Simulation summary

When Cu₂CdGeTeSe₃ (space group Cm, No. 8) is calculated with HSE06, the calculated Eg^dir is 0.75 eV and the calculated E_gap with SO coupling is 0.64 eV.
We ran PBE0 on AuSc₇In₈F₄₈ (space group R3̄, No. 148) (remark: the magnetic order is undecided) and found that its magnetization M is 0.0 μ_B/atom.
In experiments on PuAl3 (phase not stated), the formation enthalpy is -180.8 kJ/mol, or -0.4685 eV/atom. We ran r2SCAN on cubic PuAl₃ and found that its formation energy is -0.4 eV/atom.
We ran r2SCAN+U on Cu₃₂Cd₁₅MnO₆₄ (space group I4̄, No. 82) (remark: the magnetic order is undecided) and found that its magnetization M is 0.0 μ_B/atom.
Experiment gives Ba2CaWO6 (I4/m) a volume of 14.76 Å³/atom (diffraction). When Ba2CaWO6 (space group I4/m) is calculated with HSE06, the V/N is 15 Å³/atom.
When Ti₂NiAl₃ (space group P4/mmm, No. 123) is calculated with r2SCAN, the calculated band gap Eg is 0.0 eV.
When the (111̄) surface plane of FeSiB (space group C2/m, No. 12) is calculated with r2SCAN, the specific surface energy is 1.8 J/m2.
We ran HSE06 on Fe₂Ge₃O₈ (space group P4₃32, No. 212) (remark: the magnetic order is undecided) and found that its largest atom-resolved magnetic moment is 3.32 μB, its net magnetization is 0.00 T and its energy by which FM order is favored over the best competing order is -15 meV per magnetic atom.
When the (110) surface plane of Ba₃GaO (space group Pm3̄m, No. 221) is calculated with r2SCAN, the specific surface energy is 0.4 J/m2.
We ran HSE06 on Cu16Mg7FeO32 (space group P1) and found that its V/N is 11 Å³/atom.
We ran r2SCAN on Zn₂AlO₂N (space group Cmc2₁, No. 36) and found that its K0 is 164 GPa.
We ran PBEsol on Mo₃Al₂Si₄ (space group C2, No. 5) and found that its V/N is 14 Å³/atom.
When the (101) surface plane of TiS₃ (space group P2₁/m, No. 11) is calculated with r2SCAN+rVV10, the specific surface energy is 0.3 J/m2.
When Ge₃TeSe₂ (space group C2/m, No. 12) is calculated with r2SCAN+rVV10, the V/N is 26 Å³/atom.
We ran r2SCAN on Mg₂FeIr₅B₂ (space group P4/mbm, No. 127) and found that its volumetric mass density is 14.07 g/cm^3, its signed distance to the hull of all other phases (positive above) is -52 meV per atom, its energy of cohesion is 6.10 eV/atom and its electronic DOS g(EF) is 0.27 per eV per atom.
When MoZn3 (space group Pm-3m) is calculated with PBEsol, the shear modulus μ is 88 GPa and the Young's modulus E is 222 GPa.
When Na₂AuSb (space group Cmcm, No. 63) is calculated with HSE06, the calculated band gap Eg is 0.7 eV.
When the (150) surface plane of CuPtAsSe₂ (space group Cmc2₁, No. 36) is calculated with r2SCAN, the electron work function is 5.2 eV.
When La₆Ir₃Pt (space group P2₁/m, No. 11) (temperature: 900) is calculated with PET-OMat, anharmonic (SCPH), on a structure that the potential relaxed and DFT didn't, the lowest static phonon frequency in the supercell at 900 K (SCPH, machine-learned potential) is 11 cm-1, the static ω of the softest cell-doubling phonon (T = 900 K, SCPH, ML potential) is 11 cm-1, the static frequency of the lowest Γ-point optical phonon at 900 K from SCPH with a machine-learned potential is 21 cm-1, the SCPH anharmonicity parameter σ at T = 900 K with quantum nuclear motion, using a machine-learning interatomic potential is 0.40, the MLIP-based SCPH volume V at T = 900 K is 30.22 Å³/atom and the vibrational contribution to the free energy at 900 K by SCPH with a machine-learned force field (MLFF) is -491.4 meV per atom.
As measured, TiS2 (C2/m) has a volume of 39.12 Å³/atom (diffraction). We ran rev-vdW-DF2 on TiS₂ (space group R3̄m, No. 166) and found that its V/N is 21 Å³/atom.
We ran G0W0 from r2SCAN (with r2SCAN's spin-orbit coupling added) on In₂SeS₂ (space group I4₁md, No. 109) and found that its calculated minimum direct band gap (G0W0+SOC) is 3.16 eV and its calculated Eg,dir − Eg (G0W0+SOC) is 0.00 eV.
As measured, CrVO4 (CrVO4 type, Cmcm) has an ordered moment of 2.1 μB (for Cr, neutron diffraction). When α-MnMoO4-type CrVO₄ is calculated with HSE06, the largest atom-resolved magnetic moment is 2.38 μB, the net magnetization is 0.00 T and the energy by which FM order is favored over the best competing order is -3 meV per magnetic atom.
When In₈Ir(PF₆)₇F₆ (space group P1̄, No. 2) (spin-unpolarized) is calculated with r2SCAN, the volumetric mass density is 3.94 g/cm^3 and the energy of cohesion is 3.96 eV/atom.
We ran r2SCAN on TbGeO₃Cl (space group C2/m, No. 12) and found that its formation energy is -2.6 eV/atom.
We ran r2SCAN on the (101̄2) surface plane of YMgZn (space group P6̄2m, No. 189) and found that its specific surface energy is 1.2 J/m2.
We ran r2SCANh on LiNbO3-type ZnSnO₃ (space group R3c, No. 161) and found that its magnetization M is 0.0 μ_B/atom.
We ran r2SCAN+rVV10 on Na₂NbI₆ (space group R3̄, No. 148) (remark: the magnetic order is undecided) and found that its magnetization M is 0.1 μ_B/atom.
When TlSr₁₂Cu₁₁Sc₁₂Se₃₆ (space group Imm2, No. 44) is calculated with HSE06, the calculated band gap Eg is 0.9 eV.
When Li₂C₂ (space group Immm, No. 71) is calculated with HSE06, the calculated Eg^dir is 4.68 eV.
We ran r2SCAN on the (02-21) surface of Dy2Fe14Al3 (space group R-3m) and found that its specific surface energy is 1.9 J/m2.
When ErSiH (space group Cmcm, No. 63) is calculated with r2SCAN, the K0 is 95 GPa.
When Ho₃AsS₂ (space group Immm, No. 71) is calculated with r2SCAN+rVV10, the shear modulus μ is 61 GPa and the Young's modulus E is 151 GPa.